DFT results

[HISS] CaZnGa2Al (I-4m2): density of states within about 0.2 eV of the Fermi energy = 0.162 states/eV per atom, Voigt–Reuss–Hill shear modulus = 57.12 GPa, Young's modulus (Voigt–Reuss–Hill average) = 133.2 GPa, elastic stiffness c11 = 138.8 GPa, elastic stiffness c12 = 23.70 GPa, elastic stiffness c13 = 26.05 GPa
[HSE06 hybrid DFT] TiWAl (P63/mmc): density of states within about 0.2 eV of the Fermi energy = 0.374 states/eV per atom
[optB86b-vdW] CdTaN2 (I41/amd): cell volume per atom = 12.0 Å³/atom
[HSE06 hybrid DFT] GaAlB2P4 (Amm2), using the GaAlB2As4 cell parameters: calculated electronic band gap = 1.76 eV
[HSE06 hybrid DFT] TiV2Sb (P42/mmc): calculated electronic band gap = 0.00 eV
[HISS] Fe2CoPtNi2 (P4mm), -2.4% biaxial strain in the (110) plane, other dimensions held (remark: doubtful: it relaxed to a cell whose proportions differ from the given one's by over 8%): calculated electronic band gap = 0.00 eV
[r2SCAN meta-GGA] LaIrGa3 (I4mm): bulk resistivity at room temperature = 34.5 μΩ·cm
[DFT (PBEsol)] SrScSn (P4/nmm): frequency of the lowest Γ-point optical mode (negative values denote imaginary frequencies) = 77.67 cm⁻¹
[LAK] Al6P5As (C222), +2.4% uniaxial strain along [010], other dimensions held: calculated smallest direct gap = 2.259 eV
[PBEsol+DMFT] CuGeF6 (P-1), -0.5% biaxial strain in the (001) plane: maximum dynamically screened moment of a d shell in the paramagnetic state = 0.972 Bohr magnetons, largest instantaneous d-electron local moment = 0.988 Bohr magnetons
[HSE06 hybrid DFT] PtZn2Ge (P63/mmc) (remark: without LO-TO splitting): top zone-centre optical mode = 216 cm⁻¹
[r2SCAN+D3(BJ)-ATM] Cu5Ge (R32), +0.8% (0001) biaxial strain: density of states within about 0.2 eV of the Fermi energy = 0.282 states/eV per atom, strain energy = 1.382 meV/atom, average in-plane stress (tensile positive) = 2.216 GPa
[r2SCAN+D3(BJ)] HfZrTiTeS5 (P1): hole eff. mass (directional harmonic avg.) = 0.332 m_0, maximum phonon frequency at Γ (simulation cell) = 331.1 cm⁻¹, mixing enthalpy with respect to P312 HfZrTiS6 and P312 HfZrTiTe6 = 11.67 meV/atom
[PET-OMat-S (machine-learned potential)] MgHgTe2 (I-42d): cell volume per atom = 35.6 Å³/atom
[rev-vdW-DF2] AuAlS2 (P42/m): average electron effective mass = 0.53 m_0
[HISS+SOC] ZnCdAs2O7 (Cc) (remark: doubtful: the cell and its end members may not have kept one structure): mixing enthalpy with respect to C2/c Zn2As2O7 and C2/c Cd2As2O7 = 12.38 meV/atom
[DFT (PBEsol)] TiNiP (P-6m2): density of states within about 0.2 eV of the Fermi energy = 0.723 states/eV per atom, average electron speed at the Fermi level = 3.124 10⁵ m/s, Voigt–Reuss–Hill shear modulus = 89.69 GPa, Young's modulus (Voigt–Reuss–Hill average) = 231.6 GPa, elastic stiffness c11 = 367.4 GPa, elastic stiffness c12 = 194.9 GPa
[r2SCAN meta-GGA] PbCd5Se6 (R3): cell volume per atom = 30.3 Å³/atom
[MACE-MPA-0 (machine-learned potential)] Hf2Zn3Ga (Pmm2): ΔE_f = -0.31 eV/atom
[HSE06+BSE] Sr2AlNbO6 (Fm-3m), +0.8% uniaxial strain along [110]: lowest direct exciton binding energy = 0.722 eV, n_BSE(589 nm) = 2.196
[rVV10] ZrMo3S6Te2 (P3m1): ΔE_f = -0.84 eV/atom
[DFT (PBEsol)] LaRuNi (Imma) (remark: without LO-TO splitting): top zone-centre optical mode = 245 cm⁻¹
[rVV10] HHgCl3 (P-1): bulk modulus K = 12 GPa
[bond-order (force field)] wurtzite ZnTe (P63mc), +4.5% uniaxial strain along [0001], other dimensions held: strain energy = 14.47 meV/atom, uniaxial stress (tension positive) = 3.463 GPa
[SevenNet-l3i5 (machine-learned potential)] Rh2Ni3 (Immm): bulk modulus K = 228 GPa
[HSE06 hybrid DFT] CaB2GeO6 (R-3): calculated electronic band gap = 6.72 eV
[HSE12s] Cu3Nb2O8 (P-1) (remark: not the ground state): highest spin moment of any atom = 0.829 Bohr magnetons [experimental value: ordered moment = 0.89 μB (triclinic, polar helicoidal magnetic phase, powder, for Cu, 1.6 K)]
[HSEsol] 1T-NbS2 (P-3m1): calculated electronic band gap = 0.00 eV [experimental value: NbS2 (2H, P63/mmc): band gap = 0 eV (a metal, no gap)]
[HSE06 hybrid DFT] InAlSb2 (P-4m2), +2% (001) biaxial strain: calculated smallest direct gap = 1.026 eV
[DFT-LDA] WAlS3O (P-1): density of states within about 0.4 eV of the Fermi energy = 0.346 states/eV per atom
[r2SCAN meta-GGA] IrInS (Pmn21) (remark: doubtful): average electron effective mass = 1.82 m_0
[SOGGA] KAgZnSeS (P-1): calculated smallest direct gap = 1.517 eV